Simulation summary

* orthorhombic AuMn2FeO4 in Pmmm: MACE-MPA-0 (machine-learned potential) cell volume per atom 12.0 Å³/atom
* W4S7Te in Cm, -1.6% uniaxial strain along [100]: PET-MAD-S 1.6+D3(BJ) (machine-learned potential) cell volume per atom 18.9 Å³/atom
* rhombohedral ordered Ga0.5Al0.5As in R3m, (0001) biaxial strain, ε = -2.4%: GFN1-xTB (tight binding) cell volume per atom 22.1 Å³/atom
* NiPtAg6Cu8 in Pm, -2.4% biaxial strain in the (010) plane: EAM (force field) cell volume per atom 13.9 Å³/atom
* ZnSnN2 in P3m1: revPBE cell volume per atom 14.6 Å³/atom
* 10H-ZnS, (10-10) biaxial strain, ε = -1.6%: PBEsol cell volume per atom 18.9 Å³/atom [experiment: unstrained ZnS (10-layer polytype, P63mc): volume = 19.76 Å³/atom (diffraction)]
* In2Ga3AlP6 in Cm, at 6 GPa: GFN1-xTB (tight binding) (remark: doubtful: it relaxed to a cell whose proportions differ from the given one's by over 8%) cell volume per atom 18.9 Å³/atom
* Sr4HgCdGe2 in R-3m, -3% biaxial strain in the (11-20) plane: PBE cell volume per atom 30.0 Å³/atom
* hexagonal ordered RuSn0.5Si0.5 in P-6m2: PET-OMat-S (machine-learned potential) cell volume per atom 17.9 Å³/atom
* Sn2GeSi in Pm, -1% uniaxial strain along [001]: r²SCAN cell volume per atom 27.8 Å³/atom
* rhombohedral Cs2FCl in R-3m, (0001) biaxial strain, ε = +1.2%: r²SCAN cell volume per atom 34.4 Å³/atom
* monoclinic ordered Mg0.5Zn0.5O in C2/m, (001) biaxial strain, ε = +1.5%: PET-MAD-S 1.6 (machine-learned potential) cell volume per atom 9.7 Å³/atom
* hexagonal In2PCl in P-6m2: rev-vdW-DF2 cell volume per atom 33.8 Å³/atom
* NaCl-type YP: PBEsol cell volume per atom 22.0 Å³/atom [experiment: volume = 22.57 Å³/atom (diffraction)]
* CdBiS2Cl in Pnma, -1% biaxial strain in the (100) plane: PBEsol cell volume per atom 23.0 Å³/atom [experiment: unstrained CdBiS2Cl (Pnma): volume = 23.76 Å³/atom (293 K, diffraction)]
* monoclinic ordered Cd0.75Zn0.25S in Pm: PBEsol cell volume per atom 23.3 Å³/atom
* trigonal WSTe in P-3m1: PET-MAD-S 1.6+D3(BJ) (machine-learned potential) cell volume per atom 21.5 Å³/atom
* monoclinic LiAgFeF4 in Pc: PBE+U cell volume per atom 12.8 Å³/atom
* tetragonal LaMn2Si2 in I4/mmm: PBE cell volume per atom 17.1 Å³/atom [experiment: volume = 18.03 Å³/atom (diffraction)]
* rhombohedral Mg2TiGeO6 in R3, (0001) biaxial strain, ε = +0.5%: MACE-MPA-0 (machine-learned potential) cell volume per atom 10.4 Å³/atom
* monoclinic HfMoO5 in Pm, uniaxially strained by +1.5% along [100]: PET-OMAD-S+D3(BJ) (machine-learned potential) cell volume per atom 13.3 Å³/atom
* Mg2Cd3SeTe4 in Cm, +3% uniaxial strain along [010]: PBE cell volume per atom 34.3 Å³/atom
* rutile HfO2, uniaxially strained by +3% along [110]: PBEsol cell volume per atom 12.8 Å³/atom [experiment: unstrained HfO2 (P21/c): volume = 11.53 Å³/atom (diffraction)]
* trigonal MoSTe in P3m1, (0001) biaxial strain, ε = +2.4%: PBE+D3(BJ) cell volume per atom 21.2 Å³/atom
* hexagonal Mn2SbCd in P-6m2: PBE cell volume per atom 21.0 Å³/atom
* fluorite-type CoSi2 in Fm-3m: SevenNet-l3i5 (machine-learned potential) cell volume per atom 12.9 Å³/atom [experiment: volume = 12.87 Å³/atom (diffraction)]
* ZnCNi3 in Pm-3m, +1% biaxial strain in the (001) plane: MACE-MPA-0 (machine-learned potential) cell volume per atom 10.7 Å³/atom
* 1T-HfSe2 in P-3m1: MACE-MPA-0+D3(BJ) (machine-learned potential) cell volume per atom 23.9 Å³/atom
* Heusler Ni2MnGe in Fm-3m: r²SCAN cell volume per atom 12.0 Å³/atom
* RuSbAs in Pmn21, -1% biaxial strain in the (010) plane: PBE cell volume per atom 19.2 Å³/atom
* rhombohedral Ni3Cu3Al2 in R-3m: PBE cell volume per atom 11.9 Å³/atom
* tetragonal TaAl in P4/mmm: PET-OMat-S (machine-learned potential) cell volume per atom 16.8 Å³/atom